First-principles data

At the GW (G0W0 from r2SCAN) level, the barium hafnium zirconium oxide Ba3HfZr2O9 [No. 164] (+3.38% shear strain between [0001] and [11-20]) shows a theoretical band gap of 4.79 eV. According to DFT (PBEsol), Sr4SiGeO8 [No. 22] (+2.25% shear strain between [100] and [001]) has a theoretical band gap of 3.65 eV. At the DFT (r2SCAN) level, the tantalum oxide Ta2O5 [No. 59] shows a theoretical band gap of 2.74 eV. As measured, Ta2O5 (phase not stated) has a band gap of 4.0 eV. At the LC-ωPBE level, the magnesium gallium lead nitride MgGa2PbN4 [No. 121] shows a theoretical band gap of 6.52 eV. At the PBEsol+DMFT level, intermetallic TaNiCo4 [No. 216] shows a theoretical band gap of 0.00 eV. At the mBEEF level, the barium strontium calcium selenide BaSr2CaSe4 [No. 10] shows a theoretical band gap of 2.89 eV. At the r2SCAN0 level, Ga5P2As3 [No. 44] shows a theoretical band gap of 2.70 eV. In the lab, GaAs0.6P0.4 (alloy, F-43m) shows a band gap of 1.91 eV (300 K). According to hybrid DFT (HSE06), Al2BiSbO8 [Cmmm] has a theoretical band gap of 2.41 eV. According to hybrid DFT (HSE06), Si3Ge7 [No. 160] has a theoretical band gap of 0.89 eV. At the DFT (PBEsol) level, Ti2SiGe3 [No. 38] (on the lattice of Mo2SiGe3) shows a theoretical band gap of 0.00 eV. According to BEEF-vdW, the gold fluoride AuF2 [No. 64] (+2% uniaxial strain along [001]) (remark: doubtful: it relaxed to a cell whose proportions differ from the given one's by over 8%) has a theoretical band gap of 0.00 eV. According to DFT (PBEsol), Ga2GeSe [I-42d] (at 4 GPa) has a theoretical band gap of 0.69 eV. According to hybrid DFT (HSE06), Ga4In2PSb5 [P3m1] has a theoretical band gap of 0.00 eV. According to r2SCAN-L, GeSiC [No. 156] has a theoretical band gap of 0.00 eV. At the DFT (r2SCAN) level, W3MoSe2Te6 [No. 156] shows a theoretical band gap of 0.36 eV. At the rSCAN level, intermetallic Ta3Ga [No. 223] shows a theoretical band gap of 0.00 eV.